First-principles data

| Formula | Space group | System | Theory | Remark | Result | experimental value |
|---|---|---|---|---|---|---|
| hexagonal Cu6ZnAl | P-6m2 | - | rMS-RPBEl | - | formation enthalpy -0.15 eV/atom | - |
| monoclinic TaCoRh | C2/m | -0.5% isotropic strain within the (001) plane | PET-OMat-S (machine-learned potential) | without LO-TO splitting | highest optical phonon frequency at Γ 243 cm⁻¹ | - |
| monoclinic ZnPt2Si2 | C2/m | - | r2SCAN-L | - | mean density of states in a window of roughly ±0.4 eV centred on EF 0.276 states/eV per atom | - |
| ε-Fe3N | - | - | rMS-RPBEl | - | total magnetic moment per atom 1.66 μ_B/atom | saturation moment per atom = 1.5 μB (spontaneous magnetisation) |
| tetragonal ZrAsP | P4/nmm | - | DFT-r2SCAN | - | formation enthalpy -1.01 eV/atom | - |
| Ta5Cr | P4/mmm | - | MS-PBEl | - | mean density of states in a window of roughly ±0.2 eV centred on EF 1.232 states/eV per atom | - |
| tetragonal CaCdF4 | P4/mmm | - | DFT-r2SCAN | - | density ρ 4.742 g/cm3; mean distance to the closest neighbouring atom 2.349 Å; mean separation ⟨d⟩ between calcium and its 8 closest neighbors 2.353 Å; mean separation ⟨d⟩ between cadmium and its 8 closest neighbors 2.349 Å | - |
| triclinic MgSc2SeS2Te | P1 | - | DFT-r2SCAN | - | static dielectric constant ε0 8.0 | - |
| cubic Mg4Sc3Ag | Im-3m | - | DFT-PBEsol | doubtful: the cell and its end members may not have kept one structure | energy relative to the composition-weighted average of MgSc and MgAg in their Pm-3m forms 54.76 meV/atom | - |
| monoclinic BiNbO4 | C2/c | - | DFT-PBEsol | without LO-TO splitting | highest optical phonon frequency at Γ 737 cm⁻¹ | BiNbO4 (Pnna): highest zone-centre phonon = 894 cm⁻¹ (powder, Raman scattering at room temperature) |
| rhombohedral SnGe3SeTe3 | R3m | - | vdW-DF3-opt2 | - | calculated band gap 0.32 eV | - |
| tetragonal BaNiSn3 | I4mm | - | AM05 | - | formation enthalpy -0.53 eV/atom | - |